Computed values

zincblende aluminum nitride
functional: PET-OMAD-S+D3(BJ) (machine-learned potential)
average volume per atom: 10 Å^3/atom
measured: AlN (P63mc): volume 10.43 Å³/atom (diffraction)

In2AlN2As (P3m1, #156)
functional: GGA-PBEsol
near-Fermi-level density of states (DOS, window half-width ≈ 0.2 eV): 0.223 states/eV per atom

Ti3Nb2CN4 (R3m, #160), +2% uniaxial strain along [0001]
functional: GGA-PBEsol
cell parameter a: 3.000 Å
c lattice constant: 38.45 Å
crystal density: 6.607 g cm⁻³
average distance from each atom to its closest neighbor: 2.142 Å
minimum first-shell coordination distance d_min of N: 2.097 Å
distance from nitrogen to the furthest atom in its first coordination sphere: 2.205 Å

In2Ga2N3As (P3m1, #156), at 3 GPa
functional: r²SCAN+D3(BJ)
(V − V_0)/V_0: -3.909 %

NiCoPt2 (Cmmm, #65), -1% biaxial strain in the (010) plane
functional: MACE-MPA-0 (machine-learned potential)
average volume per atom: 13 Å^3/atom

MnFeGa4O8 (F-43m)
functional: PET-OMat-S (machine-learned potential)
remark: not the ground state
longitudinal wave speed c_L in a polycrystal: 6.531 km s⁻¹
polycrystalline transverse sound velocity: 3.199 km s⁻¹
Debye temperature from elastic wave velocities: 478.1 K

Pt4SiHf3 (Pm, #6)
functional: r²SCAN
near-Fermi-level density of states (DOS, window half-width ≈ 0.2 eV): 0.456 states/eV per atom

alpha-BFO
functional: GGA-PBEsol
remark: not the ground state
near-Fermi-level density of states (DOS, window half-width ≈ 0.2 eV): 0.592 states/eV per atom
spin polarization ratio near the Fermi energy: -56.31 %
max. atomic spin moment m_s: 3.297 μB
measured: ordered moment 3.75 μB (R3c, for Fe)